With DFT-PBEsol, we obtain for Sn3Cu2Ag10Sb in Pm, No. 6 (-0.8% uniaxial strain along [010]) a N(E) within ~0.4 eV of E_F of 0.249 states/eV per atom, an energy difference ΔE with respect to the unstrained lattice of 0.288 meV atom⁻¹ and a uniaxial stress σ (positive in tension) of -0.739 GPa.
With DFT-PBE, we obtain for Hg3SSe2 in I-4m2, No. 119 a bulk elastic modulus of 45 GPa.
Calculations on Pt5Mo in Cm, No. 8 with DFT (LDA) yield a volumetric mass density of 20.13 g/cm^3, a mean nearest-neighbour distance of 2.698 Å, a length of lattice vector a of 10.26 Å, a b-axis lattice constant of 2.753 Å, a c lattice constant of 6.497 Å and an angle β between the conventional lattice vectors a and c of 105.7 degrees.
Calculations on Ni4Co2FeMn in Pmm2, No. 25 (+1% uniaxial strain along [001], other dimensions held) with DFT-PBEsol yield a N(E) within ~0.2 eV of E_F of 1.077 states/eV per atom, a spin polarization near the Fermi level of -7.98 %, a largest local spin magnetic moment μ_spin of 2.773 μ_B, an energy difference ΔE with respect to the unstrained lattice of 0.893 meV atom⁻¹ and a uniaxial stress σ (positive in tension) of 2.748 GPa.
With PBE+D3(BJ), we obtain for Sn3Ti2S10 in C2/m, No. 12 (+1.5% uniaxial strain along [010]) a volume of 21.1 A^3/atom.
With rSCAN, we obtain for zinc-blende CuCl in F-43m a bulk elastic modulus of 58 GPa. Measurements on CuCl (F-43m) find a bulk modulus of 38.1 GPa (powder, high-pressure neutron diffraction).
With PET-OMat-S (machine-learned potential), we obtain for cubic CaCsCl3 a polycrystalline longitudinal elastic wave velocity v_l of 3.835 km/s, a polycrystalline transverse sound velocity of 2.168 km/s and a θ_D from the mean sound velocity of 224.5 K.
Calculations on Ag5Cl4Br in I4/mmm, No. 139 with DFT-PBE yield a hole effective mass (harmonic mean over directions) of 0.587 m₀.